Computed values

We ran HSE06@PBE on LaYO3 (P3m1) and found that its calculated band gap is 5.9 eV.
We ran GFN1-xTB (tight binding) on trigonal ordered Sn0.125Si0.875 (P3m1) (at the lattice parameters of GeSi7) and found that its calculated band gap is 0.0 eV.
When tetragonal Al2 Ga1 In1 N4 (P-42m) is calculated with GGA-PBEsol, the calculated band gap is 1.9 eV.
When Mg2Si (Fm-3m) (-1% biaxial strain in the (110) plane) is calculated with HSE, the calculated band gap is 0.5 eV. Measurements on unstrained Mg2Si (cubic, Fm-3m) find a band gap of 0.77 eV.
We ran GW (G0W0@PBE) on 3C-SiC and found that its calculated band gap is 2.2 eV. In experiments on it, the band gap is 2.36 eV (3C, approximate).
We ran PBE0@PBE on trigonal Mg2 Sb2 Sr1 (P-3m1) (at the lattice parameters of SrMg2Bi2) and found that its calculated band gap is 2.1 eV.
When wurtzite BAs (P63mc) is calculated with HSE06@PBE, the calculated band gap is 1.8 eV. As measured, BAs (zincblende, F-43m) has a band gap of 1.83 eV (single crystal, UV-Vis transmission).
When hexagonal In2 La1 (P63/mmc) is calculated with PW91, the calculated band gap is 0.0 eV.
We ran HSE on SbAl3As4 (P-43m) and found that its calculated band gap is 0.0 eV.
When tetragonal H4 Lu1 Ti1 (P4/mmm) is calculated with r²SCAN, the calculated band gap is 0.0 eV.
We ran HSE on omeiite (OsAs2) and found that its calculated band gap is 1.3 eV. When it is measured, the band gap is 0.9 eV (powder, 300 K, optical reflectance).
When famatinite Cu3SbS4 (I-42m) (P = 12 GPa) is calculated with r²SCAN, the calculated band gap is 0.0 eV. In the lab, Cu3SbS4 (famatinite, I-42m) at ambient pressure shows a band gap of 0.74 eV (298 K).